Computed values

At the LDA level, neutral Ta on the Mo site (TaMo) (site 1 of 5) in rhombohedral Mo5Ta3 (R3m, #160) (simulation box of 32 atoms) shows an electronic density of states near the Fermi level (within about 0.4 eV) of 0.593 states/eV per atom.
At the HSE03 level, a Li substitutional on Zn (LiZn) in rhombohedral Rh4Sc2SnZn (R-3m, #166) (substituted fraction x = 1/4) shows an electronic density of states near the Fermi level (within about 0.4 eV) of 0.165 states/eV per atom.
At the LDA level, SnGe6Si (Cm) shows an electronic density of states near the Fermi level (within about 0.4 eV) of 0.065 states/eV per atom.
According to r2SCAN, an orthorhombic Cd3S2Se(010) slab (Fdd2, #43) (thickness t = 18.8 Å) has an ionization energy of 6.17 eV.
At the HSE06 level, Ba3MgO (Pm-3m) shows a ν (Hill average) of 0.377, an aggregate compressional wave velocity V_P of 2.939 km s⁻¹, an aggregate shear-wave velocity V_S of 1.307 km s⁻¹ and a θ_D from the mean sound velocity of 133.9 K.
According to r2SCAN, a (110) surface slab of CuGaY2 (approx. thickness 7 Å, Au instead of the outermost Ga) has a work function Φ of 3.43 eV.
At the GLLB-SC level, monoclinic Bi4SSe5 (Cm, #8) shows a theoretical band-gap energy of 1.23 eV.
According to PBEsol, a tetragonal CoFeMn2(100) slab (I-4m2, #119) (thickness t = 3.5 Å) has a work function Φ of 3.97 eV.
According to LDA, a Sc substitutional on Ca (ScCa) in scheelite-type CaMoO4 (substituted fraction x = 1/8) has a theoretical max. energy gap near E_F of 3.137 eV and a theoretical ε(lowest unoccupied) − ε(highest occupied) of 0.000 eV. In the lab, undoped CaMoO4 (tetragonal scheelite, I41/a) shows a band gap of 3.79 eV (powder, UV-vis diffuse reflectance).
At the r2SCAN level, a rhombohedral Au4Zn(0001) slab (R-3m, #166) (thickness t = 11.4 Å) (remark: doubtful) shows a work function Φ of 5.14 eV.
At the PBEsol level, a β-BiCsS2(001) slab (P21/c, #14) (thickness t = 7.2 Å) shows an electron affinity (EA) of 2.50 eV.
According to r2SCAN, a rhombohedral Mo2W3(0001) slab (R-3m, #166) (thickness t = 4.5 Å) has an avg. NN distance r_NN of 2.469 Å, a geometric slab thickness excluding atomic radii of 3.074 Å and a closest atom–atom distance of 2.404 Å.